optB88-vdW predicts that Hf3ZrO8 (Cmmm) (at 15 GPa) has a V/N of 10.2 A^3/atom.
mBJ gives InAlS3 (R-3c) an electron effective mass of 0.20 m0.
PBE gives HfReS2Te2 (Imm2) (-2% biaxial strain in the (001) plane) a V/N of 24.5 A^3/atom.
PBE gives PtCoSi4 (P4/mmm) a near-Fermi-level density of states (DOS, window half-width ≈ 0.2 eV) of 0.218 states/eV per atom.
PBE predicts that ordered Cd0.5Zn0.5S0.5Se0.5 (Pmm2) (+1.6% strain along the [001] axis, no transverse cell relaxation) (remark: doubtful) has a static dielectric constant κ of 11.2.
PBE gives ordered Sc0.25Al0.75N (Pm-3m) (+3% [110] uniaxial strain) a V/N of 9.6 A^3/atom.
HSE06 gives ordered Si0.5Ge0.5 (C2/c) (remark: doubtful: the step to a band edge, which was taken from another method's bands, may not hold here) a theoretical bandgap of 1.10 eV. Measurements on Si0.5Ge0.5 (alloy, amorphous) find an optical gap of 1.45 eV (film, hydrogenated a-Si,Ge:H, about 50 at.% Ge, glow discharge, Tauc plot).
PBE predicts that tetrataenite (NiFe) has a near-Fermi-level density of states (DOS, window half-width ≈ 0.2 eV) of 0.630 states/eV per atom, an average v_F of 4.585 10⁵ m/s, a spin polarization near the Fermi level of -46.48 % and a max. atomic spin moment m_s of 2.646 μ_B. Measurements on NiFe (alloy, Fm-3m) find an ordered moment of 2.6 μB (for Fe, neutron diffuse scattering).
MACE-MPA-0 (machine-learned potential) predicts that Hf4AuMgAl6 (C2/m) (remark: without LO-TO splitting) has a highest Γ-point phonon frequency of 441 cm⁻¹.
PBE+D3(BJ) gives NbMo3S8 (Imm2) (-1% biaxial strain parallel to (001)) a theoretical bandgap of 0.00 eV.
PBE gives In2GaSb3 (P3m1) a bulk modulus B of 39 GPa.
LDA predicts that beta-SnS (Cmcm) (+2.4% [001] uniaxial strain) has an electron effective mass of 0.20 m0. Experiment gives unstrained SnS (orthorhombic, Pnma) an electron mass of 0.45 m_e (density-of-states).
PBE gives ordered Sc0.5In0.5N (R-3m) (+2% biaxial strain parallel to (10-10)) an ε_⊥ (normal to the (10-10) plane) of -1.146 %.
SevenNet-0 (machine-learned potential) gives Cu5NiSn2 (Pmm2) a formation energy of -0.03 eV atom⁻¹.
revPBE gives AgInOS (P3m1) (under 2 GPa pressure) a near-Fermi-level density of states (DOS, window half-width ≈ 0.2 eV) of 0.416 states/eV per atom and an average v_F of 2.769 10⁵ m/s.
PBE gives wolframite-type ScNbO4 a theoretical E_g (direct) of 3.621 eV. Experiment gives it a band gap of 4.8 eV (monoclinic wolframite-type, powder, UV-vis diffuse reflectance).
PBEsol gives ZrCrN2 (P-6) (on the lattice of ZrWN2) a net spin moment of 0.12 Bohr magnetons per atom.
PBE gives ordered Cs0.5Rb0.5Cl4 (Pc) a formation energy of -0.90 eV atom⁻¹.
GLLB-SC gives Cu3NbSe3S (R3m) (-1% biaxial strain parallel to (11-20)) a theoretical E_g (direct) of 2.746 eV.
PBE gives SnWO5 (Pmn2_1) a harmonic mean of the directional hole effective masses of 2.484 m0.
HSE06+D3(BJ) gives Rb6OBr4 (R-3c) (in the Cs6OBr4 lattice) a theoretical bandgap of 2.57 eV.
r2SCAN predicts that zincblende MgS has a V/N of 22.7 A^3/atom. As measured, MgS (Fm-3m) has a volume of 17.61 Å³/atom (diffraction).
WC predicts that HfTi2CN2 (P-3m1) has a near-Fermi-level density of states (DOS, window half-width ≈ 0.2 eV) of 0.331 states/eV per atom.
GFN1-xTB (tight binding) gives Rh (P63/mmc) a minimum optical phonon frequency ω_min at the Γ point (imaginary modes negative) of 64.85 cm⁻¹.
TPSS predicts that SmLuCl6 (P-6) has a near-Fermi-level density of states (DOS, window half-width ≈ 0.2 eV) of 0.855 states/eV per atom, a spin polarization near the Fermi level of 100 % and a max. atomic spin moment m_s of 4.944 μ_B.
HSE06 gives a sheet of PbCdBr4 (-0.5% biaxial strain in its plane) a theoretical E_g (direct) of 4.575 eV.
PET-MAD-S 1.6 (machine-learned potential) predicts that LaNi2Si2 (I4/mmm) (remark: without LO-TO splitting) has a highest Γ-point phonon frequency of 332 cm⁻¹.
PBEsol gives CdZnW2O8 (P2) (-0.8% biaxial strain in the (100) plane) (remark: doubtful) an electron effective mass of 1.69 m0.
PBEsol predicts that TaWC2 (P4/mmm) (+0.75% biaxial strain parallel to (001)) has a near-Fermi-level density of states (DOS, window half-width ≈ 0.2 eV) of 0.399 states/eV per atom, an average v_F of 8.316 10⁵ m/s and an average in-plane stress (tensile positive) of 6.723 GPa.
PBEsol predicts that Rb2GeSe3 (C2/m) (+1.5% biaxial strain parallel to (001)) has a distance from Ge to its farthest first-shell neighbor of 2.442 Å and an ε_⊥ (normal to the (001) plane) of -0.893 %.
r2SCAN gives a nanosheet of ordered SnS0.5Se1.5 (remark: doubtful) an electron effective mass of 0.34 m0.
PBE predicts that LiBiSe2 (P4mm) (remark: doubtful) has an electron effective mass of 0.14 m0.